First-principles data

Task: estimate the rev-vdW-DF2 result for a sheet of 3R-WS2 (space group R3m) (5 layers) (remark: doubtful).
Answer: VBM depth below vacuum 5.05 eV
Experimentally, WS2 (R3m) has an ionisation energy of 5.74 eV (film, 1 layer).

Q: What does PBE give for a (010) surface slab of lanthanum nickel carbide (about 9 Å thick (on the ordered crystal's own axes))?
A: The a-axis length is 3.991 angstrom, the b is 6.142 angstrom, the average nearest-neighbor distance is 1.834 angstrom and the thickness between the outermost atoms is 7.895 angstrom.

Task: estimate the HSE06@PBE result for a sheet of Bi2SSeTe (space group R3m) (1 layer).
Answer: computed minimum direct energy gap 1.697 eV

Task: estimate the PBEsol result for orthorhombic Al5 P1 Sb4 (space group Imm2).
Answer: E_form -0.17 eV atom⁻¹

Task: estimate the optB88-vdW result for the neutral point defect P_C in hexagonal C1 Nb2 P1 (space group P6_3/mmc) (32-atom cell).
Answer: density of states within about 0.4 eV of the Fermi energy 0.366 states/eV per atom

Q: What does vdW-DF2 give for triclinic K2 Li8 Nb1 O10 Ta1 (space group P1) (remark: doubtful: it includes the strain energy of another functional's geometry)?
A: The energy of mixing ΔE_mix (reference states: KLi4NbO5 and KLi4TaO5, both in space group P-1) is -0.058 meV/atom.

Q: What does HSE06@PBE give for the (11-20) face of rhombohedral Li2 Nb1 O6 Ta1 (space group R-3) (7.8 Å film)?
A: The EA is 3.48 eV.

Task: estimate the PBE result for the (010) surface of CdHg2Zn3Se6 (space group Cm) (6.3 Å film).
Answer: average nearest-neighbor distance 2.485 angstrom, distance between the top and bottom atomic planes of the slab 4.690 angstrom and shortest interatomic distance 2.415 angstrom

Task: estimate the PBEsol result for the point defect Cd_Bi in cubic Bi2 Cs1 (space group Fd-3m) (1 in 16).
Answer: density of states within about 0.4 eV of the Fermi energy 0.444 states/eV per atom

Q: What does SevenNet-l3i5 (machine-learned potential) give for the (010) face of orthorhombic Cl1 Cs1 F1 H1 (space group Ima2) (10.3 Å film)?
A: The surface energy per unit area is 0.12 J/m2.

Q: What does rev-vdW-DF2 give for a vanadium substitutional on niobium in trigonal Nb1 S4 Sn1 (space group P3m1) (1 in 4)?
A: The energy of substitution is 0.65 eV.

Q: What does r2SCAN give for Mg substituting for Li in RbLi2H3 (space group P-3m1) (1 in 8) (remark: doubtful)?
A: The relative change in volume per atom is 0.245 %.

Q: What does PBEsol give for monoclinic Ge4 N8 Si1 Sn1 (space group Pm)?
A: The εs is 11.8.

Q: What does LDA give for tetragonal Ge1 S4 Sn1 (space group I4_1/a)?
A: The computed minimum direct energy gap is 0.958 eV.

Task: estimate the HSE06 result for orthorhombic Bi2 Br1 Cl1 S2 (space group Pmn2_1) (remark: doubtful: it includes the strain energy of another functional's geometry).
Answer: energy of mixing ΔE_mix (reference states: BiSBr and BiSCl, both in space group Pnma) 2.042 meV/atom

Q: What does PBE give for the neutral point defect V_P in orthorhombic Al2 As3 In2 P1 (space group Fmm2) (40-atom cell, from the pure elements) (remark: doubtful)?
A: The defect formation enthalpy ΔHf is 3.02 eV.

Q: What does r2SCAN give for the (100) face of tetragonal Cu2 Sb2 Sr1 (space group P4/nmm) (9.2 Å film)?
A: The electron work function is 4.11 eV.

Task: estimate the PBE result for the (0001) face of rhombohedral antimony (space group R-3m) (18.4 Å film) (remark: doubtful: it includes the strain energy of another functional's geometry).
Answer: surface energy per unit area 0.12 J/m2

Task: estimate the PBEsol result for the (110) face of chalcopyrite BeSnAs2 (7.9 Å film).
Answer: EA 4.55 eV

Q: What does rev-vdW-DF2 give for SiPBr (space group C2)?
A: The a-axis length is 7.577 angstrom, the b is 11.27 angstrom, the unit-cell parameter c is 4.884 angstrom, the mass per unit volume is 2.893 g/cm^3, the average nearest-neighbor distance is 2.272 angstrom and the average bond length from Si to its 2 closest atoms is 2.158 angstrom.

Q: What does LDA give for the (11-20) face of trigonal Al1 As3 Ga2 (space group P3m1) (10.1 Å film)?
A: The VBM depth below vacuum is 5.11 eV.

Task: estimate the PET-MAD-S 1.6 (machine-learned potential) result for the (100) surface of orthorhombic MgSiN2 (space group Pna21) (8.0 Å film).
Answer: surface energy per unit area 2.02 J/m2

Task: estimate the PBE0@PBE result for defect chalcopyrite zinc gallium telluride.
Answer: computed largest Eg near the Fermi energy 2.473 eV and computed ε(lowest unoccupied) − ε(highest occupied) 2.473 eV
When it is measured, the band gap is 1.35 eV (defect chalcopyrite, 298 K).

Task: estimate the PBE result for the (110) face of cubic gold (space group Im-3m) (11.7 Å film).
Answer: density of states within about 0.2 eV of the Fermi energy 0.314 states/eV per atom

Q: What does PBEsol give for the (11-20) face of trigonal Co1 Ni1 Pt1 (space group P3m1) (6.6 Å film)?
A: The net magnetization is 1.01 μ_B/atom.

Task: estimate the AM05 result for orthorhombic Ge2 Pd1 Pt1 (space group Pmn2_1) (remark: doubtful: it includes the strain energy of another functional's geometry).
Answer: E_form -0.47 eV atom⁻¹

Task: estimate the PBE+D2 result for a nanosheet of tetragonal Cu1 O2 Sn1 (space group P4mm) (3 layers) (remark: doubtful).
Answer: density of states within about 0.2 eV of the Fermi energy 0.336 states/eV per atom

Task: estimate the r2SCAN+D4 result for P2SeS2 (space group Cm) (remark: doubtful).
Answer: density of states within about 0.4 eV of the Fermi energy 0.091 states/eV per atom

Task: estimate the BLYP result for the (010) surface of ScAlN2 (space group C2/m) (4.5 Å film) (remark: doubtful: it includes the strain energy of another functional's geometry).
Answer: surface energy per unit area 2.73 J/m2

Task: estimate the PBE result for the point defect Co_Ru (next to 3 Pt and 9 Ru) in trigonal Pt1 Rh1 Ru2 (space group P3m1) (6.25% Co).
Answer: density of states within about 0.4 eV of the Fermi energy 1.245 states/eV per atom

Task: estimate the PW91 result for the (100) face of D0a MoNi3 (8.5 Å film).
Answer: surface energy per unit area 2.43 J/m2

Q: What does HSEsol give for the (11-20) face of rhombohedral Al2 As1 P1 (space group R3m) (4.0 Å film)?
A: The computed energy band gap is 2.81 eV.